## InBSb2 (P3m1)
LDA results
density of states within about 0.2 eV of the Fermi level: 0.249 states/eV per atom
mean Fermi velocity: 4.774 10⁵ m/s

## (101) Ba3Sc2O6 surface (I4/mmm), 4.0-Å-thick slab
rigid-ion Morse (force field) results
surface energy: 0.90 J/m2

## BP (P-6m2), neutral P vacancy (site 1 of 2), 36-atom cell
PBEsol results
net spin moment of the cell: 1 μB
largest spin moment on one atom: 0.284 μB

## In2GaP3 (Imm2)
PBEsol results
lattice constant a: 4.042 Å
lattice constant b: 12.15 Å
lattice constant c: 5.743 Å
density: 4.619 g/cm³
mean distance to the nearest neighbour: 2.420 Å
shortest distance between two atoms: 2.354 Å

## Ta6In5 (P6_3/mmc)
optB88-vdW results
remark: doubtful: it includes the strain energy of another functional's geometry
energy of formation: 0.21 eV/atom

## orthorhombic La2CuO4, N-for-O substitution (N_O) (6-fold site), x_N = 6.25%
r²SCAN results
lattice constant a: 5.317 Å
lattice constant b: 13.19 Å
lattice constant c: 5.390 Å
mean distance from the doped site to its 2 nearest neighbours: 1.873 Å
change in volume per atom: -0.839 %

## Cu2O (Pn-3m), neutral O interstitial (O_i), 24-atom supercell, Cu-rich conditions
r²SCAN results
remark: doubtful: it includes the strain energy of another functional's geometry
defect formation energy: 1.27 eV

## (100) orthorhombic NiGe surface (Pnma), 8.0-Å-thick slab
PBEsol results
mean distance to the nearest neighbour: 2.349 Å
distance between the film's outermost nuclei: 7.210 Å
shortest distance between two atoms: 2.310 Å

## NiGa2S4 (P-3m1)
MACE-MPA-0+D3(BJ) (machine-learned potential) results
remark: not the ground state
volume: 18.8 Å³/atom

## (001) GeSnO4 surface (P2_1/c), 7.7-Å-thick slab
PBE results
electron affinity: 5.98 eV

## WMoTe4 (P2_1/m), Ta-for-W substitution (Ta_W), 1 in every 4 substituted
PBE results
density of states within about 0.4 eV of the Fermi level: 0.351 states/eV per atom

## W4S5Se3 (P3m1), N substituting for S (site 4 of 5), 1 in 15
PET-OMat-S+D3(BJ) (machine-learned potential) results
substitution energy: 1.89 eV

## BaAg2SnS4 (I222), (001) surface, 8.3 Å film
HSE06@PBE results
calculated band gap: 2.30 eV
experiment: bulk BaAg2SnS4 (I222): band gap 1.77 eV (powder, UV-Vis-NIR diffuse reflectance)

## AlN, (110) film, about 11 Å thick
PW91 results
ionization energy: 5.63 eV

## CsCNS (Pnma), Sb substituting for S, 12.5% Sb
r²SCAN results
lattice constant a: 8.103 Å
lattice constant b: 6.371 Å
lattice constant c: 8.531 Å
mean distance from the doped site to its nearest neighbour: 2.077 Å
change in volume per atom: 3.078 %

## SnGe2Si3N8 (C2), neutral Si vacancy (V_Si) (site 2 of 2), supercell of 28 atoms
PW91 results
net spin moment of the cell: 4 μB
largest spin moment on one atom: 0.289 μB

## beta-tin Si (I41/amd), neutral O interstitial, 32-atom cell, from the pure elements
PBE results
remark: doubtful: it includes the strain energy of another functional's geometry
defect formation energy: -1.64 eV

## SnSiGe2 (P63mc), Nb substituting for Sn, under +0.8% of biaxial strain in the (0001) plane (on the ordered crystal's own axes), 25% Nb
PBEsol results
density of states within about 0.4 eV of the Fermi level: 0.276 states/eV per atom

## (111) C surface (Fd-3m), H-passivated thin film, t = 8.2 Å
PBEsol results
electron affinity: 0.85 eV

## sulvanite-type Cu3NbS4, neutral Nb vacancy (V_Nb), supercell of 32 atoms
vdW-DF2 results
net spin moment of the cell: 1 μB
largest spin moment on one atom: 0.186 μB

## (10-10) Cd3Se2Te surface (P6_3mc), 7.6-Å-thick slab
HSE06@PBE results
electron affinity: 4.05 eV

## Si3GeO8 (C2)
MACE-MPA-0 (machine-learned potential) results
volume: 15.7 Å³/atom

## MgZn2O3 (P3m1)
PBEsol results
calculated widest gap near the Fermi level: 1.216 eV
calculated gap between filled and empty levels: 1.216 eV
experiment: MgZn2O3 (alloy, P63mc): band gap 3.99 eV (film, optical transmission)

## TiMoN2 (P-3m1)
SevenNet-l3i5 (machine-learned potential) results
bulk modulus: 268 GPa

## (010) TiVO4 surface (Pmn2_1), 3.7-Å-thick slab
PBE results
mean distance to the nearest neighbour: 1.820 Å
distance between the film's outermost nuclei: 2.329 Å
shortest distance between two atoms: 1.717 Å

## (11-20) Ge5Si surface (P3m1), H-passivated thin film, t = 4.0 Å
HSE06 results
electron affinity: 2.80 eV

## AsSbCl3I3 (P3), sheet, 1L nanosheet
HSE06 results
calculated smallest direct gap: 3.789 eV

## Ti8C5 (R-3m)
r²SCAN results
density of states within about 0.4 eV of the Fermi level: 0.460 states/eV per atom

## (010) In2GaAl2As5 surface (Cm), 8.3-Å-thick slab
MACE-MPA-0 (machine-learned potential) results
surface energy: 0.51 J/m2

## PdSe2 (Pa-3), (001) surface, 6.3 Å film
LDA results
density of states within about 0.2 eV of the Fermi level: 0.272 states/eV per atom

## (110) Ta2NbRu3 surface (P4/mmm), 6.5-Å-thick slab
PBE results
work function: 4.54 eV

## (11-20) AgAl surface (P-6m2), 4.4-Å-thick slab
PBE results
work function: 4.35 eV